According to PBE+D3(BJ), trigonal BiBe2Br (P3m1) has a lowest zone-center optical phonon frequency (negative if imaginary) of -73.46 cm-1. According to SevenNet-0 (machine-learned potential), tetragonal Al5CuNi3Co (P4mm) has a lowest zone-center optical phonon frequency (negative if imaginary) of 59.18 cm-1. According to r²SCAN, 15R-silicon carbide (R3m) (biaxially strained by +1% in the (0001) plane) has a lowest zone-center optical phonon frequency (negative if imaginary) of 170.4 cm-1, an orientationally averaged electronic relative permittivity εr,∞ of 6.657, a n∞ (orientational average) of 2.580 and a birefringence (ne − no) of 0.026. Experimentally, SiC (15-layer polytype, R3m) has a size of the birefringence of 0.0474 (doped, at 584 nm, interference fringes in a prism). Experimentally, unstrained SiC (15R, R3m) has an electronic permittivity of 6.52 (in the basal plane, 300 K) and a refractive index of 2.69 (at 589.5 nm, along c, 300 K). According to r²SCAN+rVV10, monoclinic ordered Sn0.25Ge0.75Se0.5Te0.5 (Pm) has a lowest zone-center optical phonon frequency (negative if imaginary) of 24.63 cm-1. At the MACE-MPA-0 (machine-learned potential) level, cubic ordered SnZr0.5Ti0.5O3 (Fm-3m) shows a lowest zone-center optical phonon frequency (negative if imaginary) of -208.0 cm-1. According to revPBE, a two-dimensional structure of InSbSeTe2 has a lowest zone-center optical phonon frequency (negative if imaginary) of 20.77 cm-1. At the PBEsol level, orthorhombic ZnMg5Se6 (Cmmm) shows a lowest zone-center optical phonon frequency (negative if imaginary) of -27.58 cm-1. At the LDA level, alpha-PbO (P4/nmm) (-1.5% biaxial strain in the (001) plane, other dimensions held) shows a lowest zone-center optical phonon frequency (negative if imaginary) of 89.09 cm-1. At the PET-MAD-S 1.6 (machine-learned potential) level, trigonal GaYN2 (P3m1) shows a lowest zone-center optical phonon frequency (negative if imaginary) of 123.6 cm-1. At the PBEsol level, tetragonal ordered InP0.5As0.25Sb0.25 (P-4m2) (at 4 GPa) shows a lowest zone-center optical phonon frequency (negative if imaginary) of 33.91 cm-1. At the PBE+D3 level, rhombohedral ordered LuGa0.5Al0.5O3 (R3) shows a lowest zone-center optical phonon frequency (negative if imaginary) of 116.0 cm-1. At the PBE level, Pt2AgZn (P4/mmm) shows a lowest zone-center optical phonon frequency (negative if imaginary) of 66.55 cm-1. At the PBEsol level, 2H-copper indium oxide (biaxially strained by -3.6% in the (0001) plane) shows a lowest zone-center optical phonon frequency (negative if imaginary) of 36.78 cm-1. According to PBE, tetragonal barium titanate (P4mm) ([001] axis strained uniaxially by -1%) has a lowest zone-center optical phonon frequency (negative if imaginary) of -149.7 cm-1, an orientationally averaged electronic relative permittivity εr,∞ of 5.899, a n∞ (orientational average) of 2.429 and a birefringence (ne − no) of -0.211. Experiment gives unstrained BaTiO3 (P4mm) an electronic permittivity of 5.8 (from n squared) and a size of the birefringence of 0.097 (single crystal, at 450 nm). Experiment gives unstrained BaTiO3 (perovskite, P4mm) a refractive index of 2.4. At the MACE-MPA-0 (machine-learned potential) level, ZrFeBC (P4mm) shows a lowest zone-center optical phonon frequency (negative if imaginary) of 75.43 cm-1. According to PET-OMat-S (machine-learned potential), trigonal CrTaN2 (P3m1) has a lowest zone-center optical phonon frequency (negative if imaginary) of 114.4 cm-1. At the PBE level, hexagonal AlBaGe (P-6m2) shows a lowest zone-center optical phonon frequency (negative if imaginary) of 48.24 cm-1. According to PET-OMat-S (machine-learned potential), trigonal ordered In0.5Ga0.5Sb (P3m1) has a lowest zone-center optical phonon frequency (negative if imaginary) of 32.11 cm-1. At the PBEsol level, β-tin Si (I41/amd) shows a lowest zone-center optical phonon frequency (negative if imaginary) of 127.6 cm-1. According to PBE, trigonal ZrCe2O6 (P-3m1) has a lowest zone-center optical phonon frequency (negative if imaginary) of 44.30 cm-1, an orientationally averaged electronic relative permittivity εr,∞ of 7.365 and a n∞ (orientational average) of 2.714. At the PBE level, orthorhombic TiHf2O6 (Immm) shows a lowest zone-center optical phonon frequency (negative if imaginary) of -192.6 cm-1, an orientationally averaged electronic relative permittivity εr,∞ of 6.801 and a n∞ (orientational average) of 2.608. According to PBE, trigonal CuAuBr2 (P3m1) has a lowest zone-center optical phonon frequency (negative if imaginary) of -30.21 cm-1. According to revPBE, dhcp aluminum (biaxially strained by +2% in the (0001) plane) has a lowest zone-center optical phonon frequency (negative if imaginary) of 82.59 cm-1. According to SevenNet-0 (machine-learned potential), tetragonal cadmium manganite (I41/a) (remark: not the ground state) has a lowest zone-center optical phonon frequency (negative if imaginary) of 110.5 cm-1.